Computed values

* BaPbSn2O6 (P4/mmm), -0.8% biaxial strain in the (001) plane: PBE lattice constant a 4.126 angstrom, unit cell dimension c 8.352 angstrom, theoretical density 7.918 g/cm^3, average nearest-neighbor distance ⟨dNN⟩ 2.239 angstrom, d_min(Sn–first shell) 2.063 angstrom, longest Sn bond length in the first coordination shell 2.112 angstrom
* VSiC₂ (P3m1, no. 156), +1.6% biaxial strain in the (0001) plane: PBEsol lattice constant a 3.157 angstrom, unit cell dimension c 10.21 angstrom, theoretical density 3.883 g/cm^3, average nearest-neighbor distance ⟨dNN⟩ 1.908 angstrom, d_min(V–first shell) 1.924 angstrom, longest V bond length in the first coordination shell 2.004 angstrom
* MoSTe (P3m1, no. 156), +0.5% biaxial strain in the (0001) plane: rev-vdW-DF2 lattice constant a 3.375 angstrom, unit cell dimension c 26.36 angstrom, theoretical density 6.532 g/cm^3, average nearest-neighbor distance ⟨dNN⟩ 2.560 angstrom, d_min(S–first shell) 2.433 angstrom, longest S bond length in the first coordination shell 2.459 angstrom
* CdHgZnS₃ (P3m1, no. 156), +1% biaxial strain in the (0001) plane: PBE lattice constant a 4.129 angstrom, unit cell dimension c 10.02 angstrom, theoretical density 5.328 g/cm^3, average nearest-neighbor distance ⟨dNN⟩ 2.474 angstrom, d_min(Zn–first shell) 2.347 angstrom, longest Zn bond length in the first coordination shell 2.474 angstrom
* Ta5V2C6Si (R3m): r²SCAN lattice constant a 3.106 angstrom, unit cell dimension c 57.31 angstrom, theoretical density 11.51 g/cm^3, average nearest-neighbor distance ⟨dNN⟩ 2.194 angstrom
* ottemannite Sn₂S₃: rev-vdW-DF2 lattice constant a 8.864 angstrom, b 3.813 angstrom, unit cell dimension c 13.98 angstrom, theoretical density 4.688 g/cm^3, average nearest-neighbor distance ⟨dNN⟩ 2.584 angstrom, d_min(S–first shell) 2.524 angstrom [experimental value: a = 8.864, b = 3.747, c = 14.02 Å (diffraction, on the paper's own axes), density 4.87 g/cm³ (ottemannite, synthetic)]
* RuAl₂ (I4/mmm, no. 139): PBE lattice constant a 3.154 angstrom, unit cell dimension c 8.479 angstrom, theoretical density 6.106 g/cm^3, average nearest-neighbor distance ⟨dNN⟩ 2.608 angstrom [experimental value: RuAl2 (Fddd): density 6.206 g/cm³ (X-ray)]
* Mg3Ag4In (R-3m), +1% biaxial strain in the (0001) plane: r²SCAN lattice constant a 4.740 angstrom, unit cell dimension c 22.95 angstrom, theoretical density 6.905 g/cm^3, average nearest-neighbor distance ⟨dNN⟩ 2.832 angstrom, d_min(In–first shell) 2.911 angstrom, longest In bond length in the first coordination shell 2.912 angstrom
* Ba3ZrSn2O9 (P4/mmm), +1.2% biaxial strain in the (001) plane: PBE lattice constant a 4.254 angstrom, unit cell dimension c 12.45 angstrom, theoretical density 6.518 g/cm^3, average nearest-neighbor distance ⟨dNN⟩ 2.270 angstrom, d_min(Ba–first shell) 2.951 angstrom, longest Ba bond length in the first coordination shell 3.008 angstrom
* TaNbN (Cm, no. 8), +1.6% biaxial strain in the (001) plane: PBEsol lattice constant a 5.345 angstrom, b 9.260 angstrom, unit cell dimension c 4.867 angstrom, theoretical density 11.91 g/cm^3, average nearest-neighbor distance ⟨dNN⟩ 2.151 angstrom, d_min(Ta–first shell) 2.142 angstrom
* YSc3InN5 (Imm2): r²SCAN lattice constant a 3.269 angstrom, b 4.632 angstrom, unit cell dimension c 16.34 angstrom, theoretical density 5.486 g/cm^3, average nearest-neighbor distance ⟨dNN⟩ 2.275 angstrom
* tetragonal PbTiO₃: PBEsol lattice constant a 3.869 angstrom, unit cell dimension c 4.201 angstrom, theoretical density 8.002 g/cm^3, average nearest-neighbor distance ⟨dNN⟩ 1.996 angstrom [experimental value: a = 3.897, c = 4.144 Å (tetragonal), density 7.78 g/cm³ (ceramic)]
* TaSiC₂ (P3m1, no. 156), at 6 GPa: PBEsol lattice constant a 3.183 angstrom, unit cell dimension c 16.19 angstrom, theoretical density 8.173 g/cm^3, average nearest-neighbor distance ⟨dNN⟩ 1.940 angstrom, d_min(Si–first shell) 1.859 angstrom, longest Si bond length in the first coordination shell 1.947 angstrom
* Ga₂NP (P3m1, no. 156), +3% biaxial strain in the (0001) plane: PBEsol lattice constant a 3.619 angstrom, unit cell dimension c 17.07 angstrom, theoretical density 4.745 g/cm^3, average nearest-neighbor distance ⟨dNN⟩ 2.100 angstrom, d_min(P–first shell) 2.273 angstrom, longest P bond length in the first coordination shell 2.369 angstrom
* Ag₆InSi (P4/mmm, no. 123), +1% biaxial strain in the (001) plane: r²SCAN lattice constant a 4.170 angstrom, unit cell dimension c 8.106 angstrom, theoretical density 9.308 g/cm^3, average nearest-neighbor distance ⟨dNN⟩ 2.872 angstrom, d_min(In–first shell) 2.949 angstrom, longest In bond length in the first coordination shell 2.971 angstrom
* AuCu₂Sn (Amm2, no. 38), -0.5% biaxial strain in the (001) plane: PBE lattice constant a 4.331 angstrom, b 5.917 angstrom, unit cell dimension c 10.33 angstrom, theoretical density 11.11 g/cm^3, average nearest-neighbor distance ⟨dNN⟩ 2.709 angstrom, d_min(Sn–first shell) 2.779 angstrom
* Tb₃Al (Pm-3m, no. 221), -2% uniaxial strain along [111]: PBE lattice constant a 4.720 angstrom, theoretical density 7.960 g/cm^3, average nearest-neighbor distance ⟨dNN⟩ 3.311 angstrom, d_min(Al–first shell) 3.311 angstrom, longest Al bond length in the first coordination shell 3.363 angstrom, mean transverse strain ε_trans 0.371 %
* VNbO₂Se₂ (Cmmm, no. 65): PBEsol lattice constant a 6.538 angstrom, b 8.869 angstrom, unit cell dimension c 3.161 angstrom, theoretical density 6.048 g/cm^3, average nearest-neighbor distance ⟨dNN⟩ 2.157 angstrom
* ordered In₀.₇₅Ga₀.₂₅Te (I422, no. 97), +2.25% biaxial strain in the (001) plane: LDA lattice constant a 8.269 angstrom, unit cell dimension c 6.854 angstrom, theoretical density 6.552 g/cm^3, average nearest-neighbor distance ⟨dNN⟩ 2.963 angstrom, d_min(Te–first shell) 2.808 angstrom, longest Te bond length in the first coordination shell 2.808 angstrom
* Cu3Au-type Pt₃In: PBE lattice constant a 4.049 angstrom, theoretical density 17.52 g/cm^3, average nearest-neighbor distance ⟨dNN⟩ 2.863 angstrom [experimental value: a = 3.988 Å (diffraction), density 18.33 g/cm³ (yixunite, given as specific gravity)]
* VCuCl₂F (C2/m, no. 12), at 3 GPa: r²SCAN lattice constant a 7.919 angstrom, b 6.690 angstrom, unit cell dimension c 6.629 angstrom, theoretical density 4.029 g/cm^3, average nearest-neighbor distance ⟨dNN⟩ 2.222 angstrom, d_min(Cu–first shell) 2.383 angstrom
* ordered Cd₀.₅Zn₀.₅S (P3m1, no. 156), -1.2% uniaxial strain along [1-100]: PBEsol lattice constant a 3.902 angstrom, unit cell dimension c 6.534 angstrom, theoretical density 4.622 g/cm^3, average nearest-neighbor distance ⟨dNN⟩ 2.367 angstrom, d_min(Zn–first shell) 2.313 angstrom, longest Zn bond length in the first coordination shell 2.375 angstrom
* In₄SiO₈ (C2/m, no. 12), at 1.5 GPa: r²SCAN lattice constant a 13.01 angstrom, b 3.170 angstrom, unit cell dimension c 10.05 angstrom, theoretical density 6.182 g/cm^3, average nearest-neighbor distance ⟨dNN⟩ 1.961 angstrom
* V₉Ru₂Ni₂Ge (I4/mcm, no. 140): PBE lattice constant a 12.47 angstrom, unit cell dimension c 4.801 angstrom